{"compound": "gamma-FeSi₂", "system": "biaxial ε_∥ = +0.5%, (111) plane", "method": "DFT (LDA)", "atomic volume [Å3/atom]": 12, "measured": "unstrained FeSi2 (P4/mmm): volume = 12.88 Å³/atom (diffraction)"}
{"compound": "Pb₂Se₄SnZn", "space_group": "No. 166", "system": "constrained to the Pb₂CdSnSe₄ lattice", "method": "DFT-HSE06", "average nearest-neighbor distance ⟨d_NN⟩ [Å]": 2.964, "mean bond length between the Zn site and its 6 nearest neighbours [Å]": 2.818}